Computed values

DFT-LDA gives IrNi (R3̄m, no. 166) a density of states within about 0.2 eV of the Fermi level of 1.444 states/eV per atom and a mean Fermi velocity of 3.648 10⁵ m/s. mBEEF gives Ca₂MgPd₂ (Immm, no. 71) a density of states within about 0.2 eV of the Fermi level of 0.402 states/eV per atom. r2SCAN+SOC predicts that SrCaLa₂Au (P4/mmm, no. 123) has a formation energy of -0.25 eV/atom. MS0 gives GaAlB₃N₅ (R3m, no. 160) a volume of 7.8 Å³/atom. r2SCAN meta-GGA predicts that Cu₃As (Pm3̄m, no. 221) has a volume of 23.2 Å³/atom. In experiments on Cu3As (P-3c1), the volume is 13.48 Å³/atom (diffraction). DFT (PBEsol) gives Mo₂PtNi (Pmmm, no. 47) a bulk modulus of 281 GPa. r2SCAN+D3(BJ) predicts that ZrTe2 (R-3m) (-1% biaxial strain in the (0001) plane) has a calculated band gap of 0.00 eV. r2SCAN meta-GGA gives ordered Ga₀.₅Al₀.₅N (Pmc2₁, no. 26) a lattice constant a of 3.147 Å, a lattice constant b of 5.442 Å, a lattice constant c of 5.095 Å, a density of 4.747 g/cm³, a mean distance to the nearest neighbour of 1.902 Å and a shortest distance from N to its first shell of neighbours of 1.885 Å. PBEsol+DMFT predicts that WVSi₂C₄ (P3m1, no. 156) has a largest lasting moment of a d shell in the paramagnet of 0.165 μB, a largest instantaneous moment of a d shell of 1.705 μB and a mass enhancement of the quasiparticles of 1.094. r2SCAN meta-GGA gives ordered Cd₀.₈Hg₀.₂Se (R3m, no. 160) (pressurized to 2 GPa) a volume of 28.0 Å³/atom. r2SCAN meta-GGA gives Ta4Ti2C3 (P3m1) a formation energy of -0.73 eV/atom. rVV10 predicts that ordered In₀.₂₅Al₀.₇₅Se (P6₃mc, no. 186) has a lowest optical phonon at the zone centre (negative if imaginary) of 12.40 cm⁻¹. r2SCAN+D3(BJ)-ATM gives BiSbAlS₄Br (Cm, no. 8) ((001) biaxial strain, ε = -0.8%) an energy relative to the unstrained cell of 0.884 meV/atom and a mean in-plane stress, positive in tension of -0.751 GPa. r2SCAN+rVV10 predicts that HfRh₂Ni (P4/mmm, no. 123) has a volume of 14.1 Å³/atom. SevenNet-l3i5 (machine-learned potential) gives Ca3GaN (Pm-3m) a shear modulus (Hill average) of 34.68 GPa, a Young's modulus (Hill average) of 85.57 GPa, an elastic constant C11 of 105.3 GPa, an elastic constant C12 of 27.72 GPa, an elastic constant C44 of 32.18 GPa and a Poisson's ratio (Hill average) of 0.234. DD-r2SCANH predicts that Al₄CN₂O (I4̄2m, no. 121) has a calculated smallest direct gap of 4.311 eV. HSE06 hybrid DFT gives LaNiBi (F-43m) a lattice constant a of 6.687 Å, a density of 9.034 g/cm³, a mean distance to the nearest neighbour of 2.895 Å, a shortest distance from Bi to its first shell of neighbours of 2.895 Å and a longest distance from Bi to its first shell of neighbours of 2.895 Å. PET-OMat-S (machine-learned potential) gives In4GaAsBi4 (R3m) an elastic constant C44 of 12.53 GPa, a Poisson's ratio (Hill average) of 0.313, a longitudinal speed of sound in a polycrystal of 2.837 km/s, a transverse speed of sound in a polycrystal of 1.481 km/s and an elastic Debye temperature of 148.2 K. rev-vdW-DF2 gives Ga₂AlBSb₄ (P3m1, no. 156) ((0001) biaxial strain, ε = -2%) a density of states within about 0.2 eV of the Fermi level of 0.058 states/eV per atom, an energy relative to the unstrained cell of 8.406 meV/atom and a mean in-plane stress, positive in tension of -2.517 GPa. MS0 gives TaCo₂P₂ (P3̄m1, no. 164) a density of states within about 0.2 eV of the Fermi level of 0.475 states/eV per atom. PET-OMAD-S+D3(BJ) (machine-learned potential) predicts that Nb₂O₅ (P1̄, no. 2) (using the V₂O₅ cell parameters) has a highest zone-centre vibration of the computed cell of 1030 cm⁻¹. CHGNet 0.3.0 (machine-learned potential) gives SrGeTa2O8 (C2/m) a bulk modulus of 41 GPa. optPBE-vdW predicts that NbWSSe₃ (P3m1, no. 156) has a density of states within about 0.2 eV of the Fermi level of 0.482 states/eV per atom. B3PW91 gives Pb4Hg3S6Se (R3m) (at 1 GPa) a calculated band gap of 1.47 eV. r2SCAN meta-GGA predicts that AgZn3InS5 (P1) (at 1 GPa) has a longest distance from In to its first shell of neighbours of 2.501 Å and a change in volume of -1.359 %. DFT (PBEsol) predicts that half-Heusler NaMgP (F-43m) has a calculated smallest direct gap of 1.517 eV. MACE-MPA-0 (machine-learned potential) predicts that NiTe (R3m, no. 160) has a volume of 19.4 Å³/atom. Experimentally, NiTe (P63/mmc) has a volume of 18.15 Å³/atom (diffraction). DD-RSH-CAM+SOC predicts that Cs₂BiOF₅ (I4mm, no. 107) (using the Cs₂VOF₅ cell parameters) has a calculated band gap of 6.93 eV. mBJ gives BaSrPH (P6₃mc, no. 186) a calculated smallest direct gap of 2.636 eV. CHGNet 0.3.0 (machine-learned potential) gives Ba₂MgInZn₂Ga₄ (C222, no. 21) ((001) biaxial strain, ε = -1%) (remark: without LO-TO splitting) a highest zone-center phonon of 169 cm-1. HSE06 hybrid DFT predicts that B₄N₂PAs (P3m1, no. 156) (pressurized to 12 GPa) has a lowest optical phonon at the zone centre (negative if imaginary) of 135.8 cm⁻¹. r2SCAN meta-GGA gives GaSiCN (P3m1, no. 156) a calculated band gap of 3.32 eV.